Task: estimate the DFT-LDA result for neutral O_{i} in Se in P3121, #152 (27 atoms per supercell, pure elements as reference).
Answer: E_f 0.02 eV

Q: What does DFT (PBE) give for PdNi2 in Immm, #71?
A: The unit-cell edge length a is 2.651 Å, the lattice constant b is 3.573 Å, the unit-cell parameter c is 7.916 Å, the crystal density is 9.914 g/cc, the ⟨d_NN⟩ is 2.552 Å and the shortest interatomic distance is 2.534 Å.

Task: estimate the DFT (PBEsol) result for the (100) surface of Ge2SiC in Pmn21 (6.2 Å film).
Answer: surface energy σ 1.35 J/m2

Task: estimate the DFT (PBEsol) result for Cd2HgTe3 in I-4m2, #119.
Answer: unit-cell edge length a 4.595 Å and unit-cell parameter c 19.50 Å

Task: estimate the DFT-LDA result for CsZnBP2O8 in P-1.
Answer: volume 13.6 Å^3/atom
In the lab, it shows a volume of 14.38 Å³/atom (diffraction).

Task: estimate the DFT (PBE) result for BaCa5 in C2/m (remark: without LO-TO splitting).
Answer: ω_max(Γ) 140 cm⁻¹

Task: estimate the AM05 result for CsRbPtCl3Br3 in R3m, #160 (remark: doubtful: it includes the strain energy of another functional's geometry).
Answer: ΔE_f -1.14 eV per atom

Q: What does AM05 give for neutral Cu_{Hg} in stannite Cu2HgSiTe4 (32 atoms per supercell, pure elements as reference) (remark: doubtful: it includes the strain energy of another functional's geometry)?
A: The E_f is 0.89 eV.

Q: What does PW91 give for PtNi3Al4 in R3, #146?
A: The DOS within ~0.4 eV of E_F is 0.277 states/eV per atom.

Task: estimate the DFT (PBE) result for neutral Te_{S} in a sheet of Ge2TeSSe2 (36 atoms per supercell, pure elements as reference).
Answer: E_f 0.50 eV

Q: What does DFT-LDA give for a (001) surface slab of AlN (approx. thickness 10 Å, Sc instead of the outermost Al)?
A: The ionization potential is 2.89 eV.

Q: What does DFT (PBE) give for Zn_{Au} (site 1 of 2) in Au3Cu in P4/mmm, #123 (1-in-24 doping, with +1.5% equibiaxial strain parallel to (001))?
A: The unit-cell edge length a is 4.106 Å, the unit-cell parameter c is 3.977 Å, the average distance from the dopant site to its 12 nearest neighbors is 2.837 Å and the atomic volume change ΔΩ/Ω_0 is -0.641 %.